DFT results

BaZrF6 (barium fluorozirconate) (Fm-3m); HSE06 hybrid DFT; volume: 24.4 A^3/atom [lab value: BaZrF6 (Cmme): volume 15.02 Å³/atom (293 K, diffraction)]
Ni3AuInBi (P-6m2); HISS+SOC; volume: 16.1 A^3/atom
SrO2 (strontium dioxide) (I4/mmm), +2% uniaxial strain along [100]; DFT-LDA; volume: 13.3 A^3/atom [lab value: unstrained SrO2 (I4/mmm): volume 13.76 Å³/atom (diffraction)]
CoPdNi2Si4 (Pm), -1.5% biaxial strain in the (001) plane; PET-MAD-S 1.6 (machine-learned potential); volume: 12.3 A^3/atom
wurtzite cuprous hydride; GGA-PBEsol; volume: 7.8 A^3/atom [lab value: volume 8.36 Å³/atom (diffraction)]
La2MnAlO6 (P4/mmm); MACE-MPA-0 (machine-learned potential); volume: 11.7 A^3/atom
Pt3Te2 (R32); mBEEF; volume: 20.5 A^3/atom
Sr4Cd3Ga (Pmm2); HISS; volume: 34.9 A^3/atom
C5H5Cl3Ti (P2_1/m), at 2 GPa; r2SCAN+D3(BJ); volume: 12.5 A^3/atom [lab value: C5H5Cl3Ti (P21/m) at ambient pressure: volume 14.71 Å³/atom (296 K, diffraction)]
Cs3AuGe4 (Pmmn); MACE-MPA-0+D3(BJ) (machine-learned potential); volume: 35.9 A^3/atom [lab value: volume 35.69 Å³/atom (diffraction)]
AgCu5P (P4/mmm); vdW-DF2; volume: 15.2 A^3/atom
epsilon-niobium(III) nitride (P6_3/mmc), at 3 GPa; PET-OMat-S (machine-learned potential); volume: 11.0 A^3/atom [lab value: NbN (Fm-3m) at ambient pressure: volume 10.50 Å³/atom (diffraction)]
Ag4Tl4S6TeSe (P1), +3.6% uniaxial strain along [001]; SevenNet-0 (machine-learned potential); volume: 28.0 A^3/atom
SbNO2H6 (Cmmm); rev-vdW-DF2; volume: 10.6 A^3/atom
Li2SiO3 (dilithium metasilicate) (Cmc2_1); rigid-ion Morse (force field); volume: 10.0 A^3/atom [lab value: volume 9.84 Å³/atom (diffraction)]
Ta2Ga (I4/mmm); WC; volume: 16.8 A^3/atom
TiMo3Si8 (Pm); r2SCAN meta-GGA; volume: 14.3 A^3/atom
CAl4Cl6O (R3m); rVV10; volume: 26.0 A^3/atom
Mo5Ga2C3 (R-3m); GGA-PBEsol; volume: 12.5 A^3/atom
VPt3 (P6_3/mmc); SevenNet-0 (machine-learned potential); volume: 15.0 A^3/atom [lab value: VPt3 (Pm-3m): volume 14.59 Å³/atom (diffraction)]
MoPt2 (Immm), -1% biaxial strain in the (010) plane; MS-PBEl; volume: 14.7 A^3/atom [lab value: unstrained MoPt2 (Immm): volume 14.77 Å³/atom (diffraction)]
MgHg2ZnTe4 (R3m), R3m order with 10% unlike pairs; HSE06 hybrid DFT; volume: 33.3 A^3/atom
HfTa2VC3 (R3m), -2% biaxial strain in the (0001) plane; BEEF-vdW; volume: 12.0 A^3/atom
InAl5As3P3 (P3m1), -0.75% uniaxial strain along [11-20]; GGA-PBEsol; volume: 22.4 A^3/atom